DFT results

crystal; space group; system; measured; method; remark; result
In2GaBAs4; Pmm2; -; -; HSEsol; doubtful; mean electron effective mass 0.07 electron masses
In2AlAs2Sb; Imm2; -; -; DFT-r2SCAN; -; mean electron effective mass 0.04 electron masses
LaLuZrGa2; I-4m2; at 2 GPa; -; DFT-r2SCAN; -; lowest optical phonon at the zone centre (negative if imaginary) 82.14 cm⁻¹
Ta4Mo; I4/m; -; -; DFT-PBEsol; -; resistivity at 300 K 15.7 μΩ cm
BaN6 (barium diazide); Fddd; -; -; optPBE-vdW; -; lowest optical phonon at the zone centre (negative if imaginary) 38.47 cm⁻¹
elemental silicon-III; -; +1.5% uniaxial strain along [001]; -; modified Tersoff (force field); -; lowest optical phonon at the zone centre (negative if imaginary) 109.9 cm⁻¹
K2InCl5; C2; -; -; PET-MAD-S 1.6 (machine-learned potential); without LO-TO splitting; highest zone-center phonon frequency 299 cm⁻¹
A15 V3Au; -; +1.6% biaxial strain in the (110) plane, other dimensions held; -; r2SCAN+SOC; -; "density of states within about 0.2 eV of the Fermi level 1.655 states/eV per atom; energy relative to the unstrained cell 10.18 meV/atom; mean in-plane stress, positive in tension 6.947 GPa"
SnW4S3Se7; P3m1; on the lattice of SnPt4S3Se7; -; rVV10; without LO-TO splitting; highest zone-center phonon frequency 278 cm⁻¹
Sr2AuO2F; R-3m; -; -; WC; -; calculated smallest direct gap 2.670 eV
AuMnO2; C2/m; on the lattice of AgMnO2; -; MACE-MPA-0 (machine-learned potential); -; lowest optical phonon at the zone centre (negative if imaginary) 110.2 cm⁻¹
RhPtZnIn; Pmmm; -; -; DFT-r2SCAN; -; calculated band gap 0.00 eV
Ta3W2; I4/mmm; -; -; HISS; -; density of states within about 0.2 eV of the Fermi level 0.730 states/eV per atom
SrCa5Se6; C2/m; -; -; DFT-PBEsol; -; volume 26.0 Å³ per atom
LiCdAs; P6_3mc; -; -; DFT-HSE06; -; calculated band gap 0.44 eV
Ti2MoIr; Fm-3m; -; -; BEEF-vdW; -; "density of states within about 0.2 eV of the Fermi level 0.857 states/eV per atom; mean Fermi velocity 3.806 10⁵ m/s"
Zr2S; P6_3/mmc; +1.5% uniaxial strain along [0001]; -; DFT (LDA); -; "density of states within about 0.2 eV of the Fermi level 0.499 states/eV per atom; energy relative to the unstrained cell 3.346 meV/atom; uniaxial stress, positive in tension 3.075 GPa"
Cu2GaBTe2Se2; C2; -; -; DFT-r2SCAN; -; "hole mass (harmonic mean over directions) 0.266 m_e; highest zone-centre vibration of the computed cell 527.6 cm⁻¹; energy of mixing from Cu2GaBSe4 and Cu2GaBTe4 in the I-4 structure 26.66 meV/atom"
CuZn2As2O8; P-1; -; -; mTASK; -; net magnetic moment 0.08 μB per atom
K3In2I5; C2/m; -; -; DFT-HSE06; -; mean distance from the K site to its 6 nearest neighbours 3.562 Å
Ti3AuAl2; P4/mmm; -; -; DFT-PBEsol; -; bulk modulus 132 GPa
cubic tricopper nitride; -; +0.75% biaxial strain in the (001) plane; unstrained Cu3N (Pm-3m): volume 13.87 Å³/atom (diffraction); PBEsol+U; -; volume 13.3 Å³ per atom
Na4GaI5; C2/m; -; -; DFT-r2SCAN; -; static dielectric constant 11.6
YCoAl2; Cmcm; -; -; DFT-r2SCAN; without LO-TO splitting; highest zone-center phonon frequency 354 cm⁻¹